DFT results

* orthorhombic TaTi₃Si₄ (Pmmm): PBEsol atomic volume 15 Å^3/atom
* SiGeAs2O (P21): PBEsol enthalpy of formation -0.5 eV per atom
* hexagonal BaSnGe₃O₉ (P-6c2), at 16 GPa: rigid-ion Morse (force field) atomic volume 14 Å^3/atom; vs experimental value: BaSnGe3O9 (P-6c2) at ambient pressure: volume = 15.04 Å³/atom (diffraction)
* HgF2 (P42/mnm): PBE+D4 enthalpy of formation -1.4 eV per atom; vs experimental value: HgF2 (fluorite (C1), Fm-3m): formation enthalpy = -422.6 kJ/mol, or -1.46 eV/atom (298.15 K)
* rhombohedral LaScAl₂O₆ (R32): PBE hole conductivity effective mass (directional harmonic mean) 1.016 m0
* tetragonal germanium (P4₃2₁2): PBEsol computed minimum vertical band gap 0.437 eV
* HfTi3O8 (P2), +2% biaxial strain in the (001) plane: PET-OMAD-S+D3(BJ) (machine-learned potential) energy relative to the unstrained structure 8.529 meV/atom, ⟨σ_∥⟩ (tension positive) 6.332 GPa
* tetragonal BST50 (P4/mmm): PBEsol+U computed minimum vertical band gap 2.196 eV; vs experimental value: BaSrTi2O6 (alloy, Pm-3m): smallest direct gap = 3.96 eV (film, optical transmittance)
* L12 Ag3Au (Pm-3m): PET-OMAD-S (machine-learned potential) atomic volume 17 Å^3/atom
* trigonal ZrPtS₂Se₂ (P-3m1): PBE+D3(BJ) computed VBM–CBM gap 0.0 eV
* orthorhombic LiC (Immm): GLLB-SC (remark: doubtful) hole conductivity effective mass (directional harmonic mean) 2.408 m0
* marcasite-type OsP2 (Pnnm): PBEsol enthalpy of formation -0.6 eV per atom; vs experimental value: formation enthalpy = -33 kcal/mol (298 K)
* orthorhombic MnOTe (Imm2), -2% (001) biaxial strain: PBEsol density of states within about 0.4 eV of the Fermi energy 0.468 states/eV per atom, largest local spin magnetic moment μ_spin 2.806 Bohr magnetons, energy relative to the unstrained structure 4.757 meV/atom, ⟨σ_∥⟩ (tension positive) -2.023 GPa
* orthorhombic HfZr₂TiO₈ (C222), ε_[100] = -1%, uniaxial: r2SCAN (remark: doubtful) hole conductivity effective mass (directional harmonic mean) 2.986 m0
* tetragonal Mg₂ZnCdO₄ (P-4m2), ε_[110] = -2%, uniaxial: RPBE CBM effective mass 0.25 m0
* trigonal Na₂PdC₂ (P-3m1): LDA lowest zone-center optical phonon frequency (negative if imaginary) 93.18 cm^-1
* Hf3As2S3 (P-62m): PBE a-axis lattice constant 7.173 Å, cell parameter along the c axis 3.695 Å, ρ 7.883 g/cm³, mean nearest-neighbour (NN) spacing 2.587 Å
* monoclinic Sn₂Ge₂SSe₃ (Pm): r2SCAN+rVV10 CBM effective mass 0.32 m0
* Cd3BiO8 (R-3m): PBE atomic volume 18 Å^3/atom
* tetragonal cadmium(II) iodide (P4₂/nmc): LDA (VWN) (remark: doubtful) hole conductivity effective mass (directional harmonic mean) 0.654 m0
* MoSn2Te6 (C2/m): LDA computed VBM–CBM gap 0.0 eV
* monoclinic NaLi₇O₄ (Cm): HSEsol computed VBM–CBM gap 5.9 eV
* trigonal tin(IV) selenide (P-3m1), keeping the PtSe₂ lattice: PBE+D3(BJ) (remark: without LO-TO splitting) highest optical phonon frequency at Γ 240 cm^-1
* L12 CuPt3 (Pm-3m), +1.2% shear strain between [110] and [001]: LDA computed VBM–CBM gap 0.0 eV
* tetragonal YPaO₄ (I4₁/amd), +3% (001) biaxial strain: r2SCAN (remark: without LO-TO splitting) highest optical phonon frequency at Γ 643 cm^-1
* tetragonal RbGaF₄ (I-4m2): PET-MAD-S 1.6 (machine-learned potential) (remark: without LO-TO splitting) highest optical phonon frequency at Γ 625 cm^-1
* rhombohedral WVS₄ (R3m): PBE+D3(BJ) enthalpy of formation -1.0 eV per atom
* monoclinic Ru₂FeNi (C2/m), -2.4% (001) biaxial strain: PBEsol a-axis lattice constant 8.223 Å, b-axis length 2.529 Å, cell parameter along the c axis 4.602 Å, ρ 11.13 g/cm³, mean nearest-neighbour (NN) spacing 2.500 Å, min. Fe–1NN distance 2.520 Å
* rhombohedral Ba₂LaSbO₆ (R-3): PBEsol (remark: doubtful: it includes the strain energy of another functional's geometry) enthalpy of formation -2.7 eV per atom
* rhombohedral AlLaFe₂O₆ (R3): mBJ magnetic moment 0.0 μB per atom
* rhombohedral IrCo₂Ni (R-3m): PBE (remark: not the ground state; doubtful) density of states within about 0.2 eV of the Fermi energy 1.433 states/eV per atom
* β-tin silicon: PBE atomic volume 15 Å^3/atom; vs experimental value: Si (Fd-3m): volume = 20.02 Å³/atom (298 K, diffraction)